With GGA-PBEsol, we obtain for Sr<sub>2</sub>ZnPBi (Cmc2<sub>1</sub>) a volume of 28.2 Å³ per atom.
With HSE, we obtain for monoclinic Ga<sub>2</sub>S<sub>3</sub> a volume of 22.2 Å³ per atom. Experimentally, it has a volume of 21.34 Å³/atom (294 K, diffraction).
With HSE, we obtain for SnHgZn2Te2Se2 (P1) a volume of 29.6 Å³ per atom.
Calculations on WBi<sub>2</sub>O<sub>6</sub> (Aea2) (-3% biaxial strain in the (001) plane) with HSE yield a volume of 13.4 Å³ per atom. In the lab, unstrained WBi2O6 (Pca21) shows a volume of 13.55 Å³/atom (diffraction).
Calculations on C54H58Si2 (P-1) with rVV10 yield a volume of 9.1 Å³ per atom. Measurements on C54H58Si2 (P-1) find a volume of 9.40 Å³/atom (90 K, diffraction).
With r²SCAN+D3(BJ), we obtain for Se<sub>2</sub>O (C2) a volume of 20.0 Å³ per atom.
Calculations on Ruddlesden-Popper SnSr<sub>2</sub>O<sub>4</sub> (I4/mmm) (-3% uniaxial strain along [110]) with HSE yield a volume of 14.6 Å³ per atom.
Calculations on SmKSe<sub>2</sub> (R-3m) with r²SCAN yield a volume of 30.8 Å³ per atom.
With r²SCAN, we obtain for Sn<sub>6</sub>Se<sub>5</sub>S (P-62m) a volume of 27.3 Å³ per atom.
Calculations on rock salt HgTe (at 4 GPa) with r²SCAN yield a volume of 26.6 Å³ per atom. When HgTe (F-43m) at ambient pressure is measured, the volume is 33.50 Å³/atom (diffraction).
Calculations on IrMoO5 (Amm2) (at 4 GPa) with GGA-PBEsol yield a volume of 12.7 Å³ per atom.
With GGA-PBEsol, we obtain for W<sub>8</sub>Nb (I4/mmm) (-3% biaxial strain in the (001) plane) a volume of 15.3 Å³ per atom.
Calculations on Sr2TeSe2 (I4/mmm) (at 2 GPa) with PET-MAD-S 1.6+D3(BJ) (machine-learned potential) yield a volume of 28.7 Å³ per atom.
With r²SCAN, we obtain for Pb<sub>3</sub>Ge<sub>5</sub>Se<sub>2</sub>Te<sub>6</sub> (Cm) (+0.5% uniaxial strain along [100]) a volume of 29.9 Å³ per atom.
With MACE-MPA-0+D3(BJ) (machine-learned potential), we obtain for C<sub>3</sub>H<sub>5</sub>NS<sub>2</sub> (P-1) a volume of 11.4 Å³ per atom. In experiments on C3H5NS2 (P-1), the volume is 11.34 Å³/atom (120 K, diffraction).
Calculations on Al<sub>2</sub>SSe<sub>2</sub> (I4<sub>1</sub>md) (at 1 GPa) with TM yield a volume of 25.5 Å³ per atom.
With r²SCAN, we obtain for AgPt<sub>2</sub>Sc<sub>3</sub> (P4/mmm) a volume of 18.5 Å³ per atom.
With r²SCAN, we obtain for In<sub>2</sub>Ti<sub>6</sub>O (Fm-3m) a volume of 16.1 Å³ per atom.
With PET-OMAD-S+D3(BJ) (machine-learned potential), we obtain for NbTe<sub>4</sub> (P4/mcc) (+0.75% uniaxial strain along [001]) a volume of 26.8 Å³ per atom. Experimentally, unstrained NbTe4 (P4/mcc) has a volume of 28.88 Å³/atom (diffraction).
Calculations on orthorhombic CaZrO3 (Pnma) with GGA-PBEsol yield a volume of 12.7 Å³ per atom. Measurements on it find a volume of 12.87 Å³/atom (diffraction).
With HSE, we obtain for Cd<sub>3</sub>SnSTe<sub>3</sub> (P3m1) (-1.6% biaxial strain in the (11-20) plane) a volume of 33.5 Å³ per atom.
Calculations on Hf3Ta2TiN6 (P3m1) with MACE-MPA-0 (machine-learned potential) yield a volume of 11.0 Å³ per atom.
With r²SCAN, we obtain for Ti<sub>6</sub>Ge<sub>2</sub>Ta (P-62m) a volume of 17.0 Å³ per atom.
With GGA-PBEsol, we obtain for BiPO4 (I41/amd) a volume of 13.0 Å³ per atom. In experiments on BiPO4 (P21/m), the volume is 13.44 Å³/atom (diffraction).